Computed values

Formula	Symmetry	Case	expt.	Method	Remark	Result
BaAgCrTe3	P21/m	(010) surface, 8.5 Å film	-	DFT-PBEsol	-	largest atomic spin magnetic moment 3.119 Bohr magnetons
(010)-oriented η-AuSn4 surface	Ccce	t_film = 11.8 Å	-	vdW-DF-C09	doubtful: it includes the strain energy of another functional's geometry	surface energy per unit area 0.7 J m⁻²
(110)-oriented tetragonal Ag5Ti2 surface	I4/mmm	t_film = 10.2 Å	-	EAM (force field)	-	surface energy per unit area 1.1 J m⁻²
triclinic BrCClY2	P1	-	-	HSE06+D3	-	average distance between Cl and its 3 nearest neighbours 2.743 Å
rhombohedral C5NbTa2V2	R3m	-	-	DFT-PBEsol	-	density of electronic states g(E) within roughly 0.4 eV on either side of the Fermi level 0.437 states/eV per atom
monoclinic CoMnMo2V2	C2/m	-	-	DFT (r2SCAN)	-	crystallographic density D_x 8.712 g/cm3; average nearest-neighbor distance ⟨d_NN⟩ 2.490 Å; lattice constant a 8.119 Å; unit-cell parameter b 4.768 Å; c-axis length 4.945 Å; conventional unit cell angle β 125.7 °
orthorhombic N2OSi2	Cmc21	Co_Si defect, 1 out of 16	-	WC	-	M_tot per cell 5 Bohr magnetons; largest atomic spin magnetic moment 2.849 Bohr magnetons
orthorhombic CuPt2W	Cmmm	-	-	optPBE-vdW	-	density of electronic states g(E) within roughly 0.4 eV on either side of the Fermi level 0.530 states/eV per atom
eta2-AlCu	-	Pd_Cu defect (site 2 of 3), 1 out of 15	-	DFT-PBEsol	-	density of electronic states g(E) within roughly 0.4 eV on either side of the Fermi level 0.202 states/eV per atom
tetragonal Al2LaPdPt	P4/nmm	neutral V_Pt defect, 30-atom cell, chemical potentials of the pure elements	-	MACE-MPA-0 (machine-learned potential)	-	ΔE_f 3.4 eV
Y2CoAg	P4/mmm	(110) surface, 7.1 Å film	-	hybrid DFT (HSE06)	-	calculated E_gap 0.0 eV
orthorhombic Ag2Cs2HfSe4	C222	neutral V_Cs defect, 36-atom cell, chemical potentials of the pure elements	-	r²SCAN-L	doubtful: it includes the strain energy of another functional's geometry	ΔE_f 3.3 eV
tetragonal rutile O2V	-	Rh_V defect, 1 out of 8	-	DFT (r2SCAN)	-	density of electronic states g(E) within roughly 0.4 eV on either side of the Fermi level 0.339 states/eV per atom; spin polarisation near the Fermi level 95.34 %; M_tot per cell 6 Bohr magnetons; largest atomic spin magnetic moment 1.019 Bohr magnetons
(100)-oriented monoclinic AuPd4Sn surface	C2/m	t_film = 4.2 Å	-	PET-OMAD-S (machine-learned potential)	-	surface energy per unit area 1.7 J m⁻²
orthorhombic Cu5Pt7	Pmm2	neutral H_i defect, Cu-rich environment, 36 atoms per supercell	-	optB86b-vdW	doubtful: it includes the strain energy of another functional's geometry	ΔE_f 0.4 eV
cubic CrIr3	Pm-3m	Pt_Ir defect, 1 out of 24	-	BLYP	-	density of electronic states g(E) within roughly 0.4 eV on either side of the Fermi level 0.781 states/eV per atom; spin polarisation near the Fermi level 36.10 %; M_tot per cell 10.56 Bohr magnetons; largest atomic spin magnetic moment 1.777 Bohr magnetons
(101)-oriented tetragonal NbSbSi surface	P4/nmm	t_film = 6.6 Å	-	DFT-PBEsol	-	E_vac − E_F 4.7 eV
(100)-oriented orthorhombic CsCuSe surface	Cmcm	t_film = 10.9 Å	-	DFT (r2SCAN)	-	ionization potential 2.1 eV
hexagonal BaIrO3	P63mc	-	BaIrO3 (Pm-3m): volume 13.79 Å³/atom (diffraction)	MACE-MPA-0 (machine-learned potential)	-	mean atomic volume 15 Å³/atom
rhombohedral HfN4Ti2Zr	R-3m	O_N defect (next to 3 Hf and 3 Ti), 6.25% O-doped	-	DFT (r2SCAN)	-	lattice constant a 3.128 Å; c-axis length 30.38 Å; ⟨d_NN⟩ (dopant site, 6-fold coordination) 2.290 Å; ΔV/V (per-atom volumes) 0.246 %
monoclinic Ag2GaS3	Cc	-	-	DFT-PBEsol	-	Debye temperature (elastic) 208.8 K
monoclinic HfSe3TeTi	P21/m	neutral Te_Hf defect, supercell size: 24 atoms	-	r²SCAN+D3(BJ)	-	mean radial shift ⟨Δr⟩ of the defect's first neighbours (negative if inward) 0.081 Å; greatest distance moved by any host atom 0.142 Å
SrZnSb2	P4/nmm	K substituting for Sr, 1 in 8	-	DFT (r2SCAN)	-	ΔE_sub 1.4 eV
FeBi2F8	C2/m	-	-	hybrid DFT (HSE06)	-	lattice constant a 9.987 Å; unit-cell parameter b 7.340 Å; c-axis length 4.774 Å; crystallographic density D_x 6.319 g/cm3; average nearest-neighbor distance ⟨d_NN⟩ 2.106 Å; conventional unit cell angle β 110.0 °
InGaAl5P7	R3m	neutral Al vacancy (site 2 of 5), 42-atom cell	-	EV93	doubtful	M_tot per cell 1.002 Bohr magnetons; largest atomic spin magnetic moment 0.086 Bohr magnetons
(111)-oriented CaF2-type N2U surface	-	t_film = 9.0 Å	-	hybrid DFT (HSE06)	-	surface energy per unit area 1.1 J m⁻²
orthorhombic Pb3S4Sr	Cmmm	Cl_S defect (next to 5 Pb and 1 Sr), 1 out of 16	-	r²SCAN+rVV10	doubtful	ΔE_sub 0.1 eV
(100)-oriented tetragonal Ge2Mn2Yb surface	I4/mmm	t_film = 5.8 Å	-	DFT (r2SCAN)	doubtful	E_vac − E_F 3.8 eV
trigonal Ga3InN4	P3m1	neutral V_N defect (site 8 of 8), supercell size: 48 atoms	-	DFT (r2SCAN)	-	mean radial shift ⟨Δr⟩ of the defect's first neighbours (negative if inward) -0.056 Å; greatest distance moved by any host atom 0.291 Å
monoclinic Ca3RhSn3	C2/m	-	-	r²SCAN+rVV10	doubtful: it includes the strain energy of another functional's geometry	heat of formation -0.7 eV/atom
ramsdellite O2Ti	Pnma	-	O2Ti (phase not stated): refractive index 2.7 (in the visible)	DFT-PBEsol	-	photon energy at which the absorption coefficient reaches 10 μm⁻¹ 3.004 eV; real part of the complex refractive index at 589 nm 2.717; 589 nm extinction coefficient 0.000; real part of the complex refractive index at 193 nm 2.270
paratellurite (O2Te)	-	(100) slab, t_film = 7.3 Å	bulk O2Te (alpha-O2Te (paratellurite), P41212): smallest direct gap 3.79 eV (powder, diffuse reflectance spectroscopy)	HSE03	-	calculated direct gap E_g,dir 4.036 eV